Simulation summary

According to MACE-MPA-0 (machine-learned potential), CaTaFe4 [F-43m] has a mean atomic volume of 15 Å3/atom. At the DFT (LDA) level, FeRu [Fd-3m] (remark: not the ground state; doubtful) shows a mean atomic volume of 12 Å3/atom. Experiment gives Mo (Im-3m) at ambient pressure a volume of 15.59 Å³/atom (diffraction). At the DFT-r2SCAN level, Mo [Im-3m] (at 6 GPa) shows a mean atomic volume of 15 Å3/atom. Measurements on unstrained TaCo3 (Pm-3m) find a volume of 12.36 Å³/atom (diffraction). According to DFT-PBEsol, L12 TaCo3 [Pm-3m] ((110) in-plane biaxial strain of +0.75%) has a mean atomic volume of 12 Å3/atom. According to PET-OMat-S+D3(BJ) (machine-learned potential), cubic Rb2SnBr6 ((110) in-plane biaxial strain of -1.5%) has a mean atomic volume of 33 Å3/atom. According to PET-OMAD-S (machine-learned potential), ScAlN2 [C2/m] has a mean atomic volume of 10 Å3/atom. According to GFN1-xTB (tight binding), Co3Ni2Si10 [C2/m] ((001) in-plane biaxial strain of +1.2%) has a mean atomic volume of 14 Å3/atom. At the DFT-PBEsol level, Cs2AgBiBr6 [Fm-3m] shows a mean atomic volume of 35 Å3/atom. According to r2SCAN+rVV10, Ru3Si2 [P-6m2] has a mean atomic volume of 15 Å3/atom. According to DFT-r2SCAN, Li3Ag [I4/mmm] has a mean atomic volume of 17 Å3/atom. At the DFT-PBE level, Pb3ZnSe4 [R-3m] shows a mean atomic volume of 27 Å3/atom. At the PET-OMAD-S (machine-learned potential) level, ordered SnS1.5Te0.5 [C2] (external pressure of 0.5 GPa) shows a mean atomic volume of 29 Å3/atom. When Al2Cu (I4/mcm) is measured, the volume is 14.96 Å³/atom (diffraction). At the DFT-r2SCAN level, Al2Cu [P-3m1] shows a mean atomic volume of 14 Å3/atom. According to DFT-PBE, Pt3Cd3Ga2 [Pmm2] (+0.8% axial strain in the [001] direction) has a mean atomic volume of 19 Å3/atom. According to DFT (LDA), PtNiGe2 [Pmc2_1] has a mean atomic volume of 14 Å3/atom. At the PET-OMAD-S (machine-learned potential) level, Y2Sc2InN5 [I4/mmm] shows a mean atomic volume of 13 Å3/atom. At the DFT-r2SCAN level, GaAlNAs [P3m1] ((0001) in-plane biaxial strain of -2%) shows a mean atomic volume of 16 Å3/atom. At the DFT-PBEsol level, Co7PtPd6 [P4/mmm] (external pressure of 12 GPa) shows a mean atomic volume of 12 Å3/atom. According to SevenNet-l3i5 (machine-learned potential), Sr2ZrSnO6 [I4/m] has a mean atomic volume of 14 Å3/atom. According to DFT-PBE, Mn2CuAuIn8 [P422] (+2% axial strain in the [110] direction) has a mean atomic volume of 22 Å3/atom. Experimentally, Li2O (Fm-3m) has a volume of 8.23 Å³/atom (diffraction). At the DFT-PBE level, Li2O [Pn-3m] shows a mean atomic volume of 12 Å3/atom. Experiment gives NbS (P63/mmc) a volume of 15.42 Å³/atom (diffraction). According to PET-OMat-S (machine-learned potential), NiAs-type NbS has a mean atomic volume of 16 Å3/atom. At the DFT-PBE level, ordered Ge0.5Si2.5N4 [Pm] (-1% axial strain in the [100] direction) shows a mean atomic volume of 11 Å3/atom. According to DFT-PBEsol, Ti2Pt2GeSi [P-4m2] (+1.5% biaxial strain in the (001) plane) has a mean atomic volume of 17 Å3/atom.